DFT results

tetragonal Cs<sub>6</sub>Ag<sub>3</sub>AuI<sub>2</sub> (I4mm, No. 107) by SCAN (remark: doubtful: it includes the strain energy of another functional's geometry) -> E<sub>f</sub> -0.65 eV per atom
monoclinic InGaAs<sub>2</sub> (Cm, No. 8) by GW (G0W0 from r²SCAN) -> calculated minimum direct energy gap 0.728 eV; vs measured: Ga0.5In0.5As (alloy, F-43m): band gap 0.72 eV (polycrystal, 300 K, direct, n = 5e16 to 2.5e18 cm-3, photoconductivity)
rhombohedral Nb<sub>2</sub>Mn<sub>3</sub>Sn (R-3m, No. 166) by MACE-MPA-0 (machine-learned potential) -> elastic stiffness c44 75.94 GPa, VRH Poisson's ratio 0.285, longitudinal wave velocity of the polycrystalline aggregate 5.294 km s⁻¹, transverse wave speed c<sub>T</sub> in a polycrystalline solid 2.901 km s⁻¹, Debye temperature (elastic) 388.0 K
rhombohedral Ba<sub>2</sub>SrH<sub>3</sub>O<sub>3</sub>Br<sub>3</sub> (R3, No. 146), -1% uniaxial strain parallel to [11-20] by hybrid DFT (HSE06) -> calculated band-gap energy 5.53 eV
orthorhombic Zn<sub>3</sub>Al<sub>5</sub> (Cmmm, No. 65) by DFT (PBEsol) -> E<sub>f</sub> 0.03 eV per atom
monoclinic BaPbS<sub>2</sub> (Pm, No. 6), fixed BaSnS<sub>2</sub> cell by HSEsol -> calculated band-gap energy 1.81 eV
orthorhombic Mg<sub>2</sub>BiPO<sub>6</sub> (Cmcm, No. 63) by DFT (r2SCAN) -> a 7.802 Å, b-axis lattice constant 11.94 Å, unit cell dimension c 5.284 Å, mass per unit volume 5.189 g/cm3, avg. NN distance r<sub>NN</sub> 1.787 Å, average bond length from P to its 4 closest atoms 1.540 Å
tetragonal TiVGe (P4/nmm, No. 129) by HSE12s+SOC -> volume 14.7 Å³ per atom
hexagonal SrPt<sub>3</sub>Sn<sub>2</sub> (P6/mmm, No. 191) by optB88-vdW -> volume 21.9 Å³ per atom
rhombohedral MgCdS<sub>2</sub> (R3m, No. 160) by DFT (PBEsol) -> volume 23.6 Å³ per atom
CsAlO2 (I41/amd) by MACE-MPA-0 (machine-learned potential) -> E<sub>f</sub> -2.65 eV per atom
trigonal Al<sub>3</sub>P<sub>2</sub>Sb (P3m1, No. 156) by hybrid DFT (HSE06) -> calculated minimum direct energy gap 1.472 eV
cubic GeO (Fm-3m, No. 225) by DFT (r2SCAN) -> mass per unit volume 5.563 g/cm3, avg. NN distance r<sub>NN</sub> 2.365 Å, a 4.730 Å, mean distance d<sub>avg</sub> of the 6 nearest atoms from the Ge site 2.365 Å
SrO2 (Cmcm) by hybrid DFT (HSE06) -> volume 17.4 Å³ per atom; vs measured: SrO2 (I4/mmm): volume 13.76 Å³/atom (diffraction)
La6As2SbBi3 (C2/m), at 6 GPa by DFT (r2SCAN) -> a 19.44 Å, b-axis lattice constant 4.447 Å, unit cell dimension c 8.934 Å, mass per unit volume 7.662 g/cm3, avg. NN distance r<sub>NN</sub> 3.093 Å, shortest La–X distance (X in the first shell) 3.042 Å
tetragonal In<sub>3</sub>BSb<sub>4</sub> (I-42m, No. 121) by DFT (PBEsol) -> shear modulus (VRH average) 26.64 GPa, VRH-averaged elastic modulus E 68.30 GPa, elastic stiffness c11 76.97 GPa, elastic stiffness c12 38.91 GPa, elastic stiffness c13 40.48 GPa, elastic stiffness c33 75.88 GPa